Co6SnGeC2 (space group P4/mmm, tetragonal) by PBEsol → ρ 9.012 g/cc, mean nearest-neighbour distance 2.018 Å, lattice parameter along the a axis 3.734 Å, length of lattice vector c 7.518 Å, Co-site bond length averaged over the 2 nearest neighbours 1.876 Å
LiBO2 (space group P3m1) by LDA → ρ 2.893 g/cc, mean nearest-neighbour distance 1.503 Å, lattice parameter along the a axis 2.624 Å, length of lattice vector c 4.790 Å, average distance from the O site to its first coordination shell 1.557 Å; vs experiment: LiBO2 (phase not stated): density 2.18 g/cm³ (298 K, monoclinic)
IrNi3Si4 (space group R3, rhombohedral) by PBEsol → ρ 8.528 g/cc, mean nearest-neighbour distance 2.362 Å, lattice parameter along the a axis 6.425 Å, length of lattice vector c 7.853 Å, Ir-site bond length averaged over the 7 nearest neighbours 2.467 Å
In4PSb3 (space group P-4m2, tetragonal) by PBEsol → ρ 5.526 g/cc, mean nearest-neighbour distance 2.733 Å, lattice parameter along the a axis 4.496 Å, length of lattice vector c 12.72 Å, P-site bond length averaged over the 4 nearest neighbours 2.623 Å
TaVN2 (space group P4/mmm, tetragonal) by r²SCAN → ρ 10.69 g/cc, mean nearest-neighbour distance 2.141 Å, lattice parameter along the a axis 3.071 Å, length of lattice vector c 4.282 Å, V-site bond length averaged over the 6 nearest neighbours 2.161 Å
ZrTa2Ge3 (space group P-3m1) by PBEsol → ρ 10.15 g/cc, mean nearest-neighbour distance 2.619 Å, lattice parameter along the a axis 3.742 Å, length of lattice vector c 9.054 Å, Ge-site bond length averaged over the 6 nearest neighbours 2.636 Å
SnGaSbS4 (space group I-4m2, tetragonal) by PBEsol → ρ 4.782 g/cc, mean nearest-neighbour distance 2.567 Å, lattice parameter along the a axis 5.400 Å, length of lattice vector c 10.44 Å, Ga-site bond length averaged over the 6 nearest neighbours 2.617 Å
Lu2InGaO6 (space group P-6m2) by PBEsol → ρ 8.300 g/cc, mean nearest-neighbour distance 2.044 Å, lattice parameter along the a axis 3.513 Å, length of lattice vector c 11.81 Å, Lu-site bond length averaged over the 6 nearest neighbours 2.237 Å
ReMoSe4 (space group P-6m2) by PBE+D3(BJ) → ρ 8.527 g/cc, mean nearest-neighbour distance 2.527 Å, lattice parameter along the a axis 3.262 Å, length of lattice vector c 12.64 Å, Re-site bond length averaged over the 6 nearest neighbours 2.527 Å
AlNbO2 (space group R-3m, rhombohedral) by PBEsol → ρ 6.033 g/cc, mean nearest-neighbour distance 2.085 Å, lattice parameter along the a axis 2.786 Å, length of lattice vector c 18.66 Å, Al-site bond length averaged over the 6 nearest neighbours 1.898 Å
GaYN2 (space group P3m1) by PBEsol → ρ 5.303 g/cc, mean nearest-neighbour distance 2.019 Å, lattice parameter along the a axis 3.518 Å, length of lattice vector c 5.452 Å, Y-site bond length averaged over the 4 nearest neighbours 2.194 Å
Zr4NbN5 (space group R-3m, rhombohedral) by PBEsol → ρ 7.606 g/cc, mean nearest-neighbour distance 2.252 Å, lattice parameter along the a axis 3.198 Å, length of lattice vector c 39.04 Å, Zr-site bond length averaged over the 6 nearest neighbours 2.269 Å
Zr3TaC4 (space group Pm-3m, cubic) by PBEsol → ρ 8.558 g/cc, mean nearest-neighbour distance 2.302 Å, lattice parameter along the a axis 4.603 Å, Zr-site bond length averaged over the 6 nearest neighbours 2.302 Å
YNbO4 (space group P4/nbm, tetragonal) by PBEsol → ρ 5.704 g/cc, mean nearest-neighbour distance 1.959 Å, lattice parameter along the a axis 5.318 Å, length of lattice vector c 5.059 Å, Y-site bond length averaged over the 4 nearest neighbours 2.333 Å; vs experiment: YNbO4 (β-fergusonite, C2/c): density 5.57 g/cm³ (calculated from cell)
Tl3NbSe4 (space group I-43m, cubic), +1% biaxial strain parallel to (110) by PBE → ρ 6.471 g/cc, mean nearest-neighbour distance 2.746 Å, shortest Nb–X distance (X in the first shell) 2.418 Å, longest Nb bond length in the first coordination shell 2.421 Å, (110) out-of-plane strain -1.158 %
W2Ta2SSe7 (space group P3m1, trigonal) by PBE+D3(BJ) → ρ 8.959 g/cc, mean nearest-neighbour distance 2.543 Å, lattice parameter along the a axis 3.338 Å, length of lattice vector c 25.25 Å, Ta-site bond length averaged over the 6 nearest neighbours 2.552 Å
hexagonal close-packed Rh by PBE → ρ 12.04 g/cc, mean nearest-neighbour distance 2.706 Å, lattice parameter along the a axis 2.729 Å, length of lattice vector c 4.399 Å, Rh-site bond length averaged over the 12 nearest neighbours 2.718 Å; vs experiment: Rh (Fm-3m): density 12.44 g/cm³ (at STP)
GeZr2O6 (space group C2) by PBE → ρ 2.981 g/cc, mean nearest-neighbour distance 1.850 Å, lattice parameter along the a axis 9.963 Å, lattice parameter b 6.086 Å, length of lattice vector c 6.454 Å, conventional-cell β 91.96 deg
RuCo3Si4 (space group R3, rhombohedral) by PBEsol → ρ 7.209 g/cc, mean nearest-neighbour distance 2.307 Å, lattice parameter along the a axis 6.319 Å, length of lattice vector c 7.797 Å, Ru-site bond length averaged over the 13 nearest neighbours 2.586 Å
SrZrO3 (space group R3m, rhombohedral) by PBE → ρ 5.154 g/cc, mean nearest-neighbour distance 2.185 Å, lattice parameter along the a axis 5.895 Å, length of lattice vector c 7.286 Å, shortest Zr–X distance (X any atom) 2.056 Å; vs experiment: SrZrO3 (Pnma): density 5.48 g/cm³
ZrVN2 (space group P4/mmm, tetragonal) by PBEsol → ρ 6.814 g/cc, mean nearest-neighbour distance 2.178 Å, lattice parameter along the a axis 3.085 Å, length of lattice vector c 4.356 Å, V-site bond length averaged over the 6 nearest neighbours 2.181 Å
Ba3HfO5 (space group I4/mcm, tetragonal) by LDA → ρ 7.118 g/cc, mean nearest-neighbour distance 2.257 Å, length of lattice vector c 12.22 Å, Hf-site bond length averaged over the 4 nearest neighbours 1.922 Å
C3Si (space group R3m, rhombohedral) by PBE → ρ 3.250 g/cc, mean nearest-neighbour distance 1.649 Å, lattice parameter along the a axis 2.839 Å, length of lattice vector c 14.08 Å, C-site bond length averaged over the 4 nearest neighbours 1.724 Å
Al3PSb2 (space group P3m1) by PBEsol → ρ 3.757 g/cc, mean nearest-neighbour distance 2.516 Å, lattice parameter along the a axis 4.193 Å, length of lattice vector c 10.32 Å, Al-site bond length averaged over the 4 nearest neighbours 2.575 Å
EuCuP (space group P63/mmc, hexagonal) by PBE → ρ 7.012 g/cc, mean nearest-neighbour distance 2.597 Å, lattice parameter along the a axis 4.052 Å, length of lattice vector c 8.212 Å, Eu-site bond length averaged over the 12 nearest neighbours 3.112 Å; vs experiment: a = 4.11, c = 8.16 Å (15 K, powder XRD)
CdHgV4O8 (space group F-43m) by LDA (remark: not the ground state) → ρ 6.746 g/cc, mean nearest-neighbour distance 2.015 Å, lattice parameter along the a axis 8.594 Å, Hg-site bond length averaged over the 4 nearest neighbours 2.193 Å
Sb3AlB2P6 (space group P31m) by PBE → ρ 4.093 g/cc, mean nearest-neighbour distance 2.221 Å, lattice parameter along the a axis 6.246 Å, length of lattice vector c 7.201 Å, Sb-site bond length averaged over the 4 nearest neighbours 2.792 Å
Zn2BNbAs4 (space group I-4, tetragonal) by PBEsol → ρ 5.472 g/cc, mean nearest-neighbour distance 2.226 Å, lattice parameter along the a axis 5.388 Å, length of lattice vector c 11.17 Å, Nb-site bond length averaged over the 4 nearest neighbours 2.469 Å
NaLaPb2O6 (space group P4/mmm, tetragonal) by PBEsol → ρ 7.471 g/cc, mean nearest-neighbour distance 2.275 Å, lattice parameter along the a axis 4.160 Å, length of lattice vector c 8.636 Å, Pb-site bond length averaged over the 6 nearest neighbours 2.140 Å
YGa2AlP4 (space group Pm, monoclinic) by LDA → ρ 3.560 g/cc, mean nearest-neighbour distance 2.370 Å, lattice parameter along the a axis 6.413 Å, lattice parameter b 3.913 Å, length of lattice vector c 7.049 Å, conventional-cell β 90.40 deg
LiNiO6Cl (space group P312, trigonal) by PBE → ρ 3.648 g/cc, mean nearest-neighbour distance 1.768 Å, lattice parameter along the a axis 4.683 Å, length of lattice vector c 4.724 Å, Cl-site bond length averaged over the 6 nearest neighbours 1.688 Å
HgTe (space group F-43m, cubic) by PBEsol → ρ 7.873 g/cc, mean nearest-neighbour distance 2.822 Å, lattice parameter along the a axis 6.518 Å, Te-site bond length averaged over the 4 nearest neighbours 2.822 Å; vs experiment: density 8.079 g/cm³ (single crystal, 290 K), a = 6.461 Å (zinc-blende)